Simulation summary

Cr2O3 [R-3c] was studied in CHGNet 0.3.0 (machine-learned potential), where its volume equals 10.3 Å3/atom. In experiments on it, the volume is 9.66 Å³/atom (diffraction).
Within Stillinger-Weber (force field), Cd1 Hg1 S1 Te1 [P-4m2] (remark: without LO-TO splitting) is found to have a highest optical phonon frequency at Γ of 349 1/cm.
Nb1 Zn3 [Pm-3m] (lattice fixed to that of VZn3) was studied in PBEsol, where its calculated electronic band gap equals 0.00 eV.
Within PBEsol, Al1 Ga1 P1 Sb1 [Pm] is found to have a volume of 24.3 Å3/atom.
Within LDA, wurtzite BP (biaxial ε∥ = -0.5%, (0001) plane) is found to have an electron band mass of 0.33 m_e. As measured, unstrained BP (zincblende, F-43m) has an electron mass of 0.67 m_e (300 K).
Hg1 Y1 [Pm-3m] was studied in CHGNet 0.3.0 (machine-learned potential), where its compression modulus equals 60 GPa.
Ga1 In2 P2 Sb1 [P3m1] was studied in PET-OMAD-S (machine-learned potential), where its compression modulus equals 56 GPa.
cubic BaZrO3 [Pm-3m] was studied in PET-MAD-S 1.6+D3(BJ) (machine-learned potential), where its volume equals 14.7 Å3/atom. In the lab, it shows a volume of 14.73 Å³/atom (diffraction).
Co1 Ge1 Pt1 Si1 [Pmn2_1] was studied in r²SCAN, where its density of states within about 0.2 eV of the Fermi energy equals 0.184 states/eV per atom.
Au1 In1 S2 [P3m1] was studied in AM05, where its density of states within about 0.2 eV of the Fermi energy equals 0.157 states/eV per atom.
Pb4 S1 Se1 Te2 [Pm] was studied in rVV10, where its calculated smallest direct gap equals 0.566 eV.
SnSi7 [Amm2] (on the lattice of GeSi7) was studied in r²SCAN, where its average nearest-neighbour interatomic distance equals 2.333 Å and its mean bond length between the Sn site and its 4 nearest neighbours equals 2.473 Å.